Computed values

compound & symmetry & case & functional & remark & volume [Å³ per atom] & lab value \\
\hline
tetragonal Mn$_3$Ni$_2$ & P4/mmm & - & r2SCAN & doubtful & 12.9 & - \\
tetragonal Au$_2$ZnSiTe$_4$ & I$\bar{4}$2m & - & PBE0 & - & 29.4 & - \\
RbKLi2Se2 & P4mm & +1.5% biaxial strain in the (110) plane & LDA & - & 24.0 & - \\
Au2CuSn & R3m & - & r²SCAN+D3(BJ)-ATM & - & 18.7 & - \\
trigonal Hg$_2$ZnSSe$_2$ & P3m1 & - & r2SCAN & - & 26.0 & - \\
monoclinic CaClBr & P2$_1$/m & - & optB88-vdW & - & 28.1 & - \\
orthorhombic Ca$_2$Ir$_2$Ag & Immm & - & PBEsol & - & 20.8 & - \\
orthorhombic SrSnO$_3$ & Cmcm & +0.8% strain applied along the [100] axis & rigid-ion Morse (force field) & - & 13.4 & unstrained SrSnO3 (Pnma): volume 13.13 Å³/atom (diffraction) \\